Simulation summary

When MgGa (C2/m) (-0.8% uniaxial strain along [001]) is calculated with vdW-DF-cx, the volume is 19.6 Å³/atom. In experiments on unstrained MgGa (I41/a), the volume is 19.16 Å³/atom (diffraction).
We ran optPBE-vdW on Be2Zn3SSe4 (I-4m2) and found that its mean electron effective mass is 0.16 m_e.